Calculated properties

## Mg4IrCu2, (0001) film, about 14 Å thick (on the ordered crystal's own axes), with Al for the outermost Mg
hybrid DFT (HSE06) results
electronic density of states near the Fermi level (within about 0.2 eV): 0.395 states/eV per atom

## LaYAu4 (P4/mmm), (101) surface, 10.4 Å film
DFT-LDA results
electronic density of states near the Fermi level (within about 0.2 eV): 0.513 states/eV per atom

## silicon-III, substitutional titanium (Ti_Si), 1 out of 64
PBE0 results
remark: doubtful: the k-mesh, or the interpolation on it, may be too coarse
theoretical largest energy gap near the Fermi level: 0.989 eV
theoretical energy gap between occupied and unoccupied states: 0.989 eV
experiment: undoped Si (Ia-3): band gap = 0.03 eV (far-infrared transmission)

## V2NbTa2C5 (110) (I4/mmm), 4.3-Å-thick slab
hybrid DFT (HSE06) results
theoretical energy gap: 0.00 eV

## Be12Au (I4/mmm)
r2SCAN+SOC results
electronic density of states near the Fermi level (within about 0.4 eV): 0.221 states/eV per atom

## WMo2Al (Fm-3m), neutral Al-on-Mo antisite, 32-atom cell, from the pure elements
DFT (r2SCAN) results
E_form: -0.30 eV

## Ru4Pt (P63/mmc), Au substituting for Pt, 16.7% Au
OFR2 results
electronic density of states near the Fermi level (within about 0.4 eV): 0.948 states/eV per atom

## Zr2MoSi6 (001) (C222), 6.7-Å-thick slab
HISS+SOC results
remark: doubtful: it includes the strain energy of another functional's geometry
E_surf: 1.95 J m-2

## Fe2PtPdNi2 (P4/mmm)
HSE12s results
remark: doubtful: the run may have ended in a false, metastable or unconverged electronic or spin state
total magnetic moment per atom: 1.53 μB/atom

## TiNiCo2Al10 (I4/mmm)
EAM (force field) results
remark: doubtful: it relaxed to a cell whose proportions differ from the given one's by over 8%
bulk elastic modulus: 87 GPa

## Ag4CuIn (Amm2), (010) surface, 8.8 Å film
DFT (r2SCAN) results
remark: doubtful
electronic density of states near the Fermi level (within about 0.2 eV): 0.378 states/eV per atom

## Zn2HgS3 (Cmc21)
r2SCAN+D3(BJ)-ATM+SOC results
volume per atom: 21.1 A^3/atom

## LiSb3O8 (P2_1/c), zinc-on-lithium substitution (Zn_Li), 1 out of 4
DFT (r2SCAN) results
energy of substitution: 1.72 eV

## K3Na3Nb8P5O35 (R32), chlorine-on-oxygen substitution (Cl_O) (site 6 of 7), 1 out of 35
DFT (PBEsol) results
electronic density of states near the Fermi level (within about 0.4 eV): 0.169 states/eV per atom

## SrCaAuN (110) (Cmcm), 10.8-Å-thick slab
HISS results
theoretical minimum direct band gap: 0.672 eV

## MgSc2Br6 (C2/m), nanosheet, 1L
r2SCAN+D3(BJ) results
mean nearest-neighbour (NN) spacing: 2.673 angstrom
z_max − z_min of the atomic positions: 3.518 angstrom
lattice parameter along the a axis: 3.756 angstrom
b: 19.82 angstrom